We ran PET-OMAD-S (machine-learned potential) on C (Fd-3m) (+0.8% biaxial strain in the (001) plane) and found that its volume per atom is 6 A^3/atom. Experimentally, unstrained C (Fd-3m) has a volume of 5.67 Å³/atom (323 K, diffraction). When InN (under 4.5 GPa) is calculated with PET-MAD-S 1.6 (machine-learned potential), the volume per atom is 15 A^3/atom. In experiments on InN (P63mc) at ambient pressure, the volume is 15.39 Å³/atom (diffraction). We ran PET-OMAD-S (machine-learned potential) on A15 Ti3Hg (Pm-3n) and found that its volume per atom is 17 A^3/atom. Measurements on Ti3Hg (Pm-3n) find a volume of 17.44 Å³/atom (diffraction). When Zn2SSe (P3m1) ((0001) in-plane biaxial strain of +0.8%) is calculated with Stillinger-Weber (force field), the volume per atom is 22 A^3/atom. We ran PET-OMAD-S (machine-learned potential) on wurtzite CdTe (P63mc) and found that its volume per atom is 34 A^3/atom. As measured, CdTe (F-43m) has a volume of 34.01 Å³/atom (diffraction). When hcp Y (P63/mmc) is calculated with PET-OMAD-S (machine-learned potential), the volume per atom is 31 A^3/atom. Measurements on it find a volume of 33.18 Å³/atom (diffraction). When Na4HF3 (Pm-3m) is calculated with PBE, the volume per atom is 13 A^3/atom. When cubic AlP ((001) in-plane biaxial strain of -0.5%) is calculated with PBE+D3, the volume per atom is 20 A^3/atom. When AlGaPSb (Pmm2) (-1.2% strain applied along the [010] axis) is calculated with TPSS, the volume per atom is 25 A^3/atom. When cubic CaCsBr3 is calculated with PBEsol, the volume per atom is 36 A^3/atom. We ran r²SCAN on BaGaGeH (P3m1) and found that its volume per atom is 21 A^3/atom. When AlInPAs (P3m1) ((0001) in-plane biaxial strain of +1.5%) is calculated with PBE+D3(BJ), the volume per atom is 25 A^3/atom.